Si3CSn2 (P3m1) (+4.5% biaxial strain in the (0001) plane, other dimensions held) was studied in SCAN, where its energy relative to the unstrained cell equals 48.08 meV/atom and its mean in-plane stress, positive in tension equals 7.443 GPa.
Pb₂CaMoO₆ (Fm3̄m, #225) was studied in r²SCAN, where its mean electron mass equals 0.75 electron masses.
Zr₂CN (C2/m, #12) (+2.4% biaxial strain in the (001) plane) was studied in r²SCAN, where its volume equals 13.0 Å³ per atom.
Within PBEsol, RuAl₂ (I4/mmm, #139) (at 5 GPa) is found to have a change in volume of -2.594 %.
ordered Cd₀.₂₅Hg₀.₂₅Zn₀.₅S (P3m1, #156) (-3% biaxial strain in the (0001) plane, other dimensions held) was studied in Stillinger-Weber (force field), where its energy relative to the unstrained cell equals 23.89 meV/atom and its mean in-plane stress, positive in tension equals -5.730 GPa.
S (P3₁21, #152) (+1.6% biaxial strain in the (11-20) plane) was studied in PBE+D4, where its volume equals 23.2 Å³ per atom. In the lab, unstrained S (Fddd) shows a volume of 25.76 Å³/atom (298 K, diffraction).
Within HSE06@PBE, a nanosheet of In₅GaSe₆ is found to have a calculated smallest direct gap of 2.203 eV.
Ti₃WSi₄ (Pm, #6) was studied in LDA, where its calculated band gap equals 0.00 eV.